Calculated properties

According to rVV10, Ge2PbSe4Sn (No. 6) has a shortest distance from Se to its first shell of neighbours of 2.586 Å and a longest distance from Se to its first shell of neighbours of 3.537 Å.
According to PBE0, cubic gallium phosphide has a calculated smallest direct gap of 3.502 eV. When it is measured, the smallest direct gap is 2.9 eV (extrapolated to 0 K, photoconductivity).
At the PBE level, B2 iron monoaluminide ((001) biaxial strain, ε = +1.6%) shows a net moment of 0.36 μB/atom.
According to optB88-vdW, rock-salt AgF (Fm-3m) (-1.2% uniaxial strain along [001]) (remark: doubtful) has a density of states within about 0.2 eV of the Fermi level of 0.138 states/eV per atom.
At the PBE level, NiPt3Si4 (No. 6) ((010) biaxial strain, ε = -2%) shows a lattice constant a of 5.390 Å, a lattice constant b of 3.647 Å, a lattice constant c of 5.829 Å, a density of 10.96 g/cm³, a mean distance to the nearest neighbour of 2.379 Å and a shortest distance from Pt to its first shell of neighbours of 2.350 Å.
According to r²SCAN, K4MnPtF12 (R-3m) has a net moment of 0.17 μB/atom.
At the PBEsol level, HfZr4NbN6 (Cm) (+1.5% biaxial strain in the (001) plane) shows a density of states within about 0.4 eV of the Fermi level of 0.356 states/eV per atom, an energy relative to the unstrained cell of 9.128 meV/atom and a mean in-plane stress, positive in tension of 8.549 GPa.
At the PBE level, TiSnSi2O8 (Pmmm) shows a bulk modulus of 213 GPa.
According to rigid-ion Morse (force field), Ca4O5Zn (No. 139) has a shear modulus (Hill average) of 68.63 GPa, a Young's modulus (Hill average) of 173.7 GPa, an elastic constant C11 of 204.9 GPa, an elastic constant C12 of 106.0 GPa, an elastic constant C13 of 53.88 GPa and an elastic constant C33 of 273.6 GPa.
According to PBEsol, PtPd3Ni2Si3 (Amm2) (+2% uniaxial strain along [001], other dimensions held) has a mean distance to the nearest neighbour of 2.369 Å, a shortest distance from Pt to its first shell of neighbours of 2.386 Å and a longest distance from Pt to its first shell of neighbours of 2.456 Å.
According to PET-OMAD-S (machine-learned potential), AgLiCu2Te2 (P-3m1) has an elastic constant C44 of 10.44 GPa, a Poisson's ratio (Hill average) of 0.392, a longitudinal speed of sound in a polycrystal of 3.248 km/s, a transverse speed of sound in a polycrystal of 1.368 km/s and an elastic Debye temperature of 173.3 K.
According to LDA, Pb3SSeTe (No. 156) has a bulk modulus of 59 GPa.
According to r²SCAN, NaCuH2S2 (Pccm) (-1% biaxial strain in the (010) plane) has a lattice constant a of 4.639 Å, a lattice constant b of 6.612 Å, a lattice constant c of 6.314 Å, a density of 2.618 g/cm³, a mean distance to the nearest neighbour of 1.758 Å and a shortest distance from S to its first shell of neighbours of 1.353 Å.
At the PBE level, TaMo (Cmmm) (+2.4% shear strain between [100] and [010]) (remark: without LO-TO splitting) shows a top optical phonon of 214 cm-1.
According to PBEsol, rock-salt indium nitride has a bulk modulus of 179 GPa. In experiments on it, the bulk modulus is 170 GPa.
According to LDA, MgO (magnesium oxide) (No. 225) has a density of 3.713 g/cm³, a mean distance to the nearest neighbour of 2.081 Å, a lattice constant a of 4.162 Å and a shortest distance from Mg to another atom of 2.081 Å. In experiments on it, the density is 3.56 g/cm³ (periclase) and a = 4.211 Å (rock salt).